Task: estimate the r²SCAN result for α-Al (biaxial ε∥ = +0.75%, (001) plane).
Answer: density of electronic states g(E) within roughly 0.2 eV on either side of the Fermi level 0.353 states/eV per atom, mean Fermi speed 15.40 10⁵ m/s, direction-averaged Drude plasma frequency 12.39 eV, ħω_p,ab 12.47 eV, free-carrier plasma energy in the c direction 12.23 eV and ρ0λ averaged over transport directions 5.304 10⁻¹⁶ Ω m²
As measured, unstrained Al (Fm-3m) has a plasma energy of 14.8 eV, a plasma energy of 14.76 eV (Drude fit to measurements, epsilon infinity taken as 1), a plasma energy of 12.5 eV (298 K, intraband Drude strength, optical) and a product of resistivity and mean free path of 7.6 10⁻¹⁶ Ω m² (single crystal, by Fuchs' model, residual resistivity against thickness).